First-principles data

Crystal, Symmetry, System, observed, Theory, Cell volume per atom [Å³ per atom]
Ba-Mg-In compound BaMgIn3, I-4m2, -, -, SevenNet-0 (machine-learned potential), 30.6
iron silicide (Fe3Si2), R-3m, -, -, MACE-MPA-0 (machine-learned potential), 12.3
2H-LiTaS2, P63/mmc, -0.5% uniaxial strain along [1-100], -, DFT-r2SCAN, 15.6
GeSn8C, R3m, -, -, DFT-PBEsol, 29.7
titanium palladium selenide (Ti6PdSe2), P-62m, -, -, HSEsol, 15.6
Ti4AlN3 MAX phase, -, +2% biaxial strain in the (10-10) plane, unstrained Ti4AlN3 (P63/mmc): volume 11.33 Å³/atom (diffraction), HSE12s, 11.3
Ti2FeCoNi2GaAl, Pmm2, -, -, DFT-r2SCAN, 12.5
W2Re3S6Se4, Cm, at 2 GPa, -, rev-vdW-DF2, 18.2
magnesium mercury telluride (MgHgTe2), Pmn2_1, +1.5% uniaxial strain along [010], -, rSCAN, 34.9
Ti-W compound Ti8W, I4/mmm, -, -, DFT-PBEsol, 16.4
V2MnAl, P42/mmc, -, -, DFT-PBEsol, 12.5
ilmenite CdTiO3, R-3, at 6 GPa, CdTiO3 (R-3) at ambient pressure: volume 11.85 Å³/atom (diffraction), DFT (LDA), 11.0
Pt-Sn compound Pt8Sn, I4/mmm, +0.8% biaxial strain in the (110) plane, -, DFT-PBEsol, 15.5
C12H12Br2Cl2CuN2, P-1, -1.5% biaxial strain in the (001) plane, "unstrained C12H12Br2Cl2CuN2 (P-1): volume 12.40 Å³/atom (111 K, diffraction)", r²SCAN+D3(BJ), 11.7
titanium nickel germanide (TiNiGe), P-62m, -, -, N12, 13.4
MgLiCuSnSTe3, P1, -, -, SevenNet-0 (machine-learned potential), 29.0
iron copper palladium telluride (Fe2CuPdTe8), C2/m, -, -, DFT-PBEsol, 22.8
technetium platinum oxide (TcPt3O6), Cmmm, +3% biaxial strain in the (010) plane, -, r²SCAN+SOC, 11.7
Ti-Ni compound TiNi3, Pmmn, -, TiNi3 (P63/mmc): volume 11.67 Å³/atom (diffraction), PET-OMat-S (machine-learned potential), 11.7
Cd5MgSe4Te2, P3m1, -0.8% uniaxial strain along [11-20], -, DFT-HSE06, 30.5
zirconium titanium tin sulfide (ZrTiSnS6), P3m1, -, -, r²SCAN+rVV10, 21.7
magnesium sodium aluminum selenide (Mg2NaAlSe4), I-42m, -, -, DFT-HSE06, 26.4
Ag-Zn-Ga compound Ag6ZnGa, P-6m2, at 9 GPa, -, CHGNet 0.3.0 (machine-learned potential), 16.1
Hg-Ag compound Hg4Ag, I4/m, -, -, DFT-PBEsol, 21.2
cesium gold hydride (Cs4AuH3), Pmm2, -, -, PET-OMat-S (machine-learned potential), 38.7
Ni-Au-Sn compound Ni3Au3Sn2, Pm, -, -, PET-OMat-S (machine-learned potential), 16.2
EuCo4P3, P4/mmm, +2% biaxial strain in the (001) plane, -, DFT-PBEsol, 13.3
chromium antimonide (CrSb2), Pnn2, +1% uniaxial strain along [100], unstrained CrSb2 (Pnnm): volume 22.59 Å³/atom (diffraction), PET-OMat-S (machine-learned potential), 23.8
Ta-Co compound Ta2Co, I4/mcm, +1.6% uniaxial strain along [001], unstrained Ta2Co (I4/mcm): volume 15.49 Å³/atom (diffraction), EAM (force field), 15.8
Cr2Te2BrI, Pmm2, spins alternating (010) planes, -, r²SCAN+rVV10, 28.5
molybdenum phosphide (MoP2), Cmc2_1, at 12 GPa, -, DFT-r2SCAN, 13.9
BaCaGeS4, P2_1/m, -2% uniaxial strain along [100], -, DFT-PBEsol, 24.5